First-principles data

HSE predicts that Na2ThF6 (space group P321, trigonal) has a unit-cell edge length a of 6.015 Å and a cell parameter along the c axis of 3.841 Å. In experiments on it, a = 5.99, c = 3.81 Å (β2, hexagonal).
r²SCAN predicts that Sc4Sb3Se (space group Cmmm, orthorhombic) has a unit-cell edge length a of 8.195 Å, a b lattice parameter of 11.56 Å and a cell parameter along the c axis of 4.085 Å.
r²SCAN gives an Ir atom occupying a Rh lattice site (Ir_Rh) in CaAgRhH6 (space group F-43m, cubic) (1 in 4) a unit-cell edge length a of 7.026 Å, an average nearest-neighbor distance at the 6-coordinate dopant site of 1.665 Å and a relative change in volume per atom of 0.613 %.
GGA-PBEsol predicts that a Ti atom occupying a Mo lattice site (Ti_Mo) (site 3 of 4) in W2Mo7Pt3 (space group Pm, monoclinic) (1 in 14) has a unit-cell edge length a of 5.594 Å, a b lattice parameter of 3.887 Å, a cell parameter along the c axis of 8.883 Å, an average nearest-neighbor distance at the 12-coordinate dopant site of 2.797 Å and a relative change in volume per atom of 0.197 %.
rVV10 predicts that Ca2HfThBr12 (space group Pmm2) has a unit-cell edge length a of 4.007 Å, a b lattice parameter of 9.101 Å and a cell parameter along the c axis of 12.60 Å.
r²SCAN gives RbAgBr3 (space group I4/m) a unit-cell edge length a of 7.573 Å, a cell parameter along the c axis of 10.94 Å, a density ρ of 4.585 g/cm^3, a nearest-neighbor distance averaged over all atoms of 2.826 Å and a mean Rb–neighbor distance (12 nearest neighbors) of 3.816 Å.
GGA-PBEsol gives a Ta atom occupying a Mn lattice site (Ta_Mn) in MnGa4 (space group R-3m, rhombohedral) (1 in 6) a unit-cell edge length a of 7.901 Å, a cell parameter along the c axis of 4.839 Å, an average nearest-neighbor distance at the 8-coordinate dopant site of 2.511 Å and a relative change in volume per atom of 3.868 %.
r²SCAN predicts that a Zn atom occupying a Tl lattice site (Zn_Tl) in CsTlTe (space group P3m1, trigonal) (1 in 9) has a unit-cell edge length a of 4.925 Å, a cell parameter along the c axis of 6.483 Å, an average nearest-neighbor distance at the 3-coordinate dopant site of 2.667 Å and a relative change in volume per atom of -2.136 %.
r²SCAN gives CuPtF6 (space group R-3) a unit-cell edge length a of 4.943 Å, a cell parameter along the c axis of 13.75 Å, a density ρ of 6.379 g/cm^3, a nearest-neighbor distance averaged over all atoms of 1.957 Å and a min. internuclear distance of 1.952 Å.
r²SCAN gives a Cd atom occupying a Zn lattice site (Cd_Zn) in Sr2ZnS3 (space group Pnma, orthorhombic) (1 in 8) a unit-cell edge length a of 8.502 Å, a b lattice parameter of 4.087 Å, a cell parameter along the c axis of 16.49 Å, an average nearest-neighbor distance at the 4-coordinate dopant site of 2.514 Å and a relative change in volume per atom of 0.915 %.
r²SCAN gives an As atom occupying a C lattice site (As_C) (next to 3 Nb and 1 Si) in NbMo2SiC4 (space group P3m1, trigonal) (1 in 16) a unit-cell edge length a of 3.214 Å, a cell parameter along the c axis of 11.45 Å, an average nearest-neighbor distance at the 4-coordinate dopant site of 2.435 Å and a relative change in volume per atom of 2.119 %.
r²SCAN gives ScNi2Ga (space group Fm-3m) a unit-cell edge length a of 5.987 Å. Experiment gives ScNi2Ga (Fm-3m) a = 6.025 Å (diffraction).